Simulation summary

DFT (PBE) gives chromium (space group Im-3m) (remark: doubtful) a lattice constant a of 2.846 Å, a density of 7.492 g/cm³ and a mean distance to the nearest neighbour of 2.465 Å. In experiments on it, a = 2.88 Å (bcc, 298 K) and the density is 7.15 g/cm³ (cubic, 298 K).

DFT (PBE) predicts that Mo2Ni3Sn (space group P63/mmc) has a lattice constant a of 4.911 Å and a lattice constant c of 7.919 Å.

DFT (PBEsol) gives ZnSnO3 (space group R32) (+2% biaxial strain in the (0001) plane) a lattice constant a of 5.383 Å, a lattice constant c of 13.97 Å, a density of 6.593 g/cm³, a mean distance to the nearest neighbour of 2.052 Å, a shortest distance from Sn to its first shell of neighbours of 2.054 Å and a longest distance from Sn to its first shell of neighbours of 2.155 Å.

DFT (r2SCAN) gives vacancy-ordered double perovskite cesium platinum iodide (+0.8% (111) biaxial strain) a lattice constant a of 11.61 Å, a density of 5.186 g/cm³, a mean distance to the nearest neighbour of 3.010 Å, a shortest distance from Cs to its first shell of neighbours of 4.089 Å, a longest distance from Cs to its first shell of neighbours of 4.127 Å and a strain normal to the (111) plane of -0.429 %. Experimentally, unstrained Cs2PtI6 (Fm-3m) has a = 11.361 Å (diffraction).

DFT (PBE) predicts that BaCo4Cu5Ge4 (space group I4/mcm) has a lattice constant a of 8.241 Å and a lattice constant c of 12.11 Å.

DFT (PBEsol) gives Cd4Hg4Te7Se (space group P3m1) a lattice constant a of 9.126 Å, a lattice constant c of 7.476 Å, a density of 6.850 g/cm³ and a mean distance to the nearest neighbour of 2.765 Å.

PBE+U predicts that Cs2Li2CrO4 (space group P-1) has a lattice constant a of 5.770 Å, a lattice constant b of 5.891 Å and a lattice constant c of 9.622 Å.

DFT (PBE) predicts that AlCu (space group P-6m2) (under uniaxial strain of -1% in the [1-100] direction) has a lattice constant a of 2.779 Å, a lattice constant c of 4.071 Å, a density of 5.481 g/cm³, a mean distance to the nearest neighbour of 2.592 Å, a shortest distance from Al to its first shell of neighbours of 2.592 Å and a longest distance from Al to its first shell of neighbours of 2.809 Å. In the lab, unstrained AlCu (body-centered orthorhombic) shows a density of 5.13 g/cm³.

DFT (PBE) gives Ta3W2Cr3N4 (space group P4mm) (+2.4% biaxial strain in the (001) plane) a lattice constant a of 3.098 Å, a lattice constant c of 14.80 Å, a density of 13.12 g/cm³, a mean distance to the nearest neighbour of 2.111 Å, a shortest distance from Ta to its first shell of neighbours of 2.213 Å and a longest distance from Ta to its first shell of neighbours of 2.271 Å.

DFT (PBEsol) predicts that TiCoCuAl (space group P4mm) has a lattice constant a of 2.806 Å, a lattice constant c of 6.428 Å, a density of 6.474 g/cm³, a mean distance to the nearest neighbour of 2.495 Å, a shortest distance from Cu to its first shell of neighbours of 2.530 Å and a longest distance from Cu to its first shell of neighbours of 3.042 Å.

DFT (PBEsol) gives α-tin (space group Fd-3m) (under uniaxial strain of -1.5% in the [111] direction) a lattice constant a of 6.508 Å, a density of 5.724 g/cm³, a mean distance to the nearest neighbour of 2.809 Å, a shortest distance from Sn to its first shell of neighbours of 2.809 Å, a longest distance from Sn to its first shell of neighbours of 2.821 Å and a mean transverse strain of 0.399 %. As measured, unstrained Sn (grey, Fd-3m) has a = 6.49 Å (293 K) and a density of 5.76 g/cm³ (298 K).

DFT (PBEsol) predicts that MnPd2 (space group Pnma) (+2% (001) biaxial strain) has a lattice constant a of 5.506 Å, a lattice constant b of 4.008 Å, a lattice constant c of 7.928 Å, a density of 10.16 g/cm³, a mean distance to the nearest neighbour of 2.620 Å and a shortest distance from Mn to its first shell of neighbours of 2.619 Å.

DFT (r2SCAN) gives TlAg3Se2 (space group C2/m) a lattice constant a of 16.49 Å, a lattice constant b of 4.330 Å, a lattice constant c of 8.863 Å, a density of 7.931 g/cm³, a mean distance to the nearest neighbour of 2.748 Å and a β of the conventional cell of 114.8 °.

DFT (PBE) predicts that GaAlAsSb (space group P3m1) (under uniaxial strain of +1.6% in the [0001] direction) has a lattice constant a of 4.200 Å, a lattice constant c of 7.061 Å, a density of 4.517 g/cm³, a mean distance to the nearest neighbour of 2.558 Å, a shortest distance from Sb to its first shell of neighbours of 2.632 Å and a longest distance from Sb to its first shell of neighbours of 2.732 Å.

DFT (PBE) gives HfZr3O8 (space group I-42m) (+0.8% (110) biaxial strain) a lattice constant a of 5.116 Å, a lattice constant c of 10.62 Å, a density of 6.935 g/cm³, a mean distance to the nearest neighbour of 2.067 Å, a shortest distance from Hf to its first shell of neighbours of 2.052 Å and a longest distance from Hf to its first shell of neighbours of 2.064 Å.

rev-vdW-DF2 gives WMoSeTe3 (space group P3m1) (-2.25% biaxial strain in the (0001) plane) a lattice constant a of 3.399 Å, a lattice constant c of 13.96 Å, a density of 8.813 g/cm³, a mean distance to the nearest neighbour of 2.662 Å, a shortest distance from Te to its first shell of neighbours of 2.716 Å and a longest distance from Te to its first shell of neighbours of 2.719 Å.

DFT (PBEsol) predicts that PbZr3O4F6 (space group Fm-3m) has a lattice constant a of 10.90 Å, a density of 6.756 g/cm³, a mean distance to the nearest neighbour of 2.179 Å, a shortest distance from Pb to its first shell of neighbours of 2.528 Å and a longest distance from Pb to its first shell of neighbours of 2.528 Å.

rev-vdW-DF2 gives GeVCSn (space group R3m) (at 2 GPa) a lattice constant a of 3.110 Å, a lattice constant c of 24.88 Å, a density of 6.078 g/cm³, a mean distance to the nearest neighbour of 2.176 Å, a shortest distance from Sn to its first shell of neighbours of 2.344 Å and a longest distance from Sn to its first shell of neighbours of 2.344 Å.

PBE+D3(BJ) gives Cu3Zn3OS5 (space group P3m1) (at 2 GPa) a lattice constant a of 3.674 Å, a lattice constant c of 17.14 Å, a density of 4.666 g/cm³, a mean distance to the nearest neighbour of 2.135 Å, a shortest distance from S to its first shell of neighbours of 1.658 Å and a longest distance from S to its first shell of neighbours of 2.353 Å.

DFT (PBE) gives Sc2CrAsP (space group Pnma) a lattice constant a of 6.807 Å, a lattice constant b of 3.714 Å and a lattice constant c of 13.97 Å.

PBE+U gives Rb2TlCrF6 (space group Fm-3m) a lattice constant a of 9.208 Å.

DFT (PBE) predicts that hafnium silicate (space group R-3m) has a lattice constant a of 5.551 Å, a lattice constant c of 30.57 Å, a density of 3.305 g/cm³ and a mean distance to the nearest neighbour of 1.748 Å. Experiment gives HfSiO4 (phase not stated) a density of 6.97 g/cm³.

DFT (PBEsol) gives Ni2RuCuAl2 (space group P-4m2) (at 10 GPa) a lattice constant a of 4.014 Å, a lattice constant c of 5.162 Å, a density of 6.708 g/cm³, a mean distance to the nearest neighbour of 2.343 Å, a shortest distance from Ni to its first shell of neighbours of 2.358 Å and a longest distance from Ni to its first shell of neighbours of 2.843 Å.

DFT (PBE) predicts that TiWSi4 (space group Amm2) has a lattice constant a of 3.895 Å, a lattice constant b of 3.382 Å, a lattice constant c of 12.91 Å, a density of 6.719 g/cm³ and a mean distance to the nearest neighbour of 2.570 Å.